{"compound": "Al2MnCr4", "space_group": "I4/mmm", "system": "j: 0.2, double counting: fixed, bands: r2scan, kelvin: 600", "method": "r2SCAN+DMFT at 600 K with J = 0.2 eV and a fixed double counting, paramagnetic", "PM-state E_gap (DMFT) [eV]": 0.0, "DMFT mass renormalization": 1.29, "γ per formula unit (DMFT) [mJ/(mol K²)]": 31.9, "largest screened local moment along one axis from paramagnetic DMFT [μ_B]": 0.30, "largest instantaneous local magnetic moment along one axis from DMFT [μ_B]": 1.74}
{"compound": "Sn2InAu2Si3", "space_group": "P3m1", "method": "r2SCAN", "theoretical density [g/cm³]": 7.49, "decomposition energy (negative if stable) [meV per atom]": 79, "cohesive energy [eV per atom]": 3.75, "electronic DOS g(E_F) [per eV per atom]": 0.23}
{"compound": "Bi2Cd2Na3KO", "space_group": "Immm", "method": "r2SCAN+rVV10", "theoretical density [g/cm³]": 5.78, "cohesive energy [eV per atom]": 2.33, "electronic DOS g(E_F) [per eV per atom]": 0.05}
{"compound": "α-V2O5", "method": "r2SCAN+rVV10", "net spin moment [μB per atom]": 0.00}
{"compound": "Y2NiFeO6", "space_group": "P21/c", "method": "r2SCAN+U", "E_form [eV per atom]": -2.68}
{"compound": "Co2NbAs3", "space_group": "P-6m2", "method": "r2SCAN+rVV10", "theoretical density [g/cm³]": 8.17, "decomposition energy (negative if stable) [meV per atom]": 32, "cohesive energy [eV per atom]": 4.72, "electronic DOS g(E_F) [per eV per atom]": 0.55}
{"compound": "Ni2MgCuO4", "space_group": "I4/mcm", "method": "r2SCAN+U", "calculated electronic band gap [eV]": 0.24}
{"compound": "ZrSr2Se4", "space_group": "Cm", "method": "r2SCAN", "theoretical density [g/cm³]": 4.58, "decomposition energy (negative if stable) [meV per atom]": 64, "cohesive energy [eV per atom]": 4.74, "electronic DOS g(E_F) [per eV per atom]": 0.07}
{"compound": "YBO3", "space_group": "Pm-3m", "method": "r2SCAN", "incompressibility [GPa]": 264, "lab value": "YBO3 (monoclinic pseudo-vaterite, C2/c): bulk modulus 164 GPa (high-pressure powder XRD)"}
{"compound": "Ir5NiCo4", "space_group": "P2/c", "system": "element: Ir", "method": "r2SCAN, calibrated", "Mossbauer isomer shift (IS) of Ir-193 [mm/s]": 0.57}
{"compound": "W2TaHf", "space_group": "R3m", "method": "a learned potential, quasi-harmonic to first order, on a structure that the potential relaxed and DFT didn't", "axial thermal expansivity (1/c)(dc/dT) at 300 K from an ML potential [ppm/°C]": 4.3}
{"compound": "SrZrO3", "space_group": "R-3m", "method": "r2SCAN", "net spin moment [μB per atom]": 0.00}
{"compound": "K3AsSe2S2(011) surface", "space_group": "Pnma", "method": "r2SCAN", "surface formation energy [J/m²]": 0.22}
{"compound": "LuNaGe", "space_group": "Pnma", "method": "r2SCAN", "theoretical density [g/cm³]": 5.91, "decomposition energy (negative if stable) [meV per atom]": 101, "cohesive energy [eV per atom]": 3.57}
{"compound": "Ag3VO4", "space_group": "C2", "method": "r2SCAN", "E_form [eV per atom]": -1.22}
{"compound": "SrV2O4Se2", "space_group": "P1", "method": "r2SCAN", "mean atomic volume [A^3/atom]": 16.3}
{"compound": "CrLi2Si4O10", "space_group": "P-1", "method": "r2SCAN+U+rVV10", "E_form [eV per atom]": -2.80}
{"compound": "hexagonal Mn5Ge3", "method": "PBEsol", "theoretical density [g/cm³]": 7.88, "decomposition energy (negative if stable) [meV per atom]": 67, "electronic DOS g(E_F) [per eV per atom]": 0.70}
{"compound": "AgRuCoScSr", "space_group": "P1", "method": "r2SCAN", "highest magnetic moment on any atom [μ_B]": 2.08, "magnitude of the spin polarization at the Fermi level [%]": 19}
{"compound": "La3CuO5", "space_group": "C2/m", "method": "r2SCAN", "mean atomic volume [A^3/atom]": 16.9}
{"compound": "tetragonal YLiO2", "method": "r2SCAN", "ion-clamped dielectric constant (r²SCAN)": 3.53}
{"compound": "Zn3BN3", "space_group": "R32", "method": "r2SCAN", "remark": "the magnetic order is undecided", "net spin moment [μB per atom]": 0.04}
{"compound": "Mn2CuSrO5", "space_group": "P2/c", "method": "r2SCAN+U", "theoretical density [g/cm³]": 5.45, "decomposition energy (negative if stable) [meV per atom]": 47}
{"compound": "NbO2F", "space_group": "P42/m", "method": "DD-RSH-CAM with spin-orbit coupling", "calculated excess of the smallest direct bandgap over the fundamental bandgap at the DD-RSH-CAM level [eV]": 0.03}